| crystal | space group | measured | theory | remark | V/N [Å^3/atom] |
|---|---|---|---|---|---|
| ordered Cd0.5Zn0.5Te | No. 122 | - | SCAN+rVV10 | - | 30.9 |
| CdHg2Te3 | No. 9 | - | Stillinger-Weber (force field) | - | 33.8 |
| TlHgInCl6 | P312 | - | SevenNet-l3i5 (machine-learned potential) | - | 32.0 |
| Y2ZnSn | No. 11 | - | r2SCAN | - | 25.8 |
| Cu3Al4 | No. 166 | - | EAM (force field) | - | 13.3 |
| Ir3Co4 | Imm2 | - | PBEsol | not the ground state | 12.0 |
| rock-salt SrSe | No. 225 | volume 30.23 Å³/atom (diffraction) | PBEsol | - | 29.9 |
| Mg3LaY2Ag3 | Amm2 | - | r2SCAN | - | 24.4 |
| HfTaN | No. 129 | - | PBEsol | - | 13.8 |
| full-Heusler TiRu2Ge | - | - | r²SCAN+SOC | - | 13.8 |
| Mg2Zr2PdAuIn2 | No. 115 | - | PET-OMat-S (machine-learned potential) | - | 20.1 |
| SrIn2Ge2O8 | No. 147 | - | PBEsol | - | 16.9 |
| Cu8Se | No. 139 | - | PET-MAD-S 1.6 (machine-learned potential) | - | 12.4 |
| BaPtGa3 | No. 107 | - | PBEsol | - | 21.3 |
| Mg2Ta4Se3S5 | No. 6 | - | PBEsol | - | 18.6 |
| beta-V2O5 | - | V2O5 (Pmmn): volume 12.91 Å³/atom (diffraction) | rev-vdW-DF2 | - | 11.5 |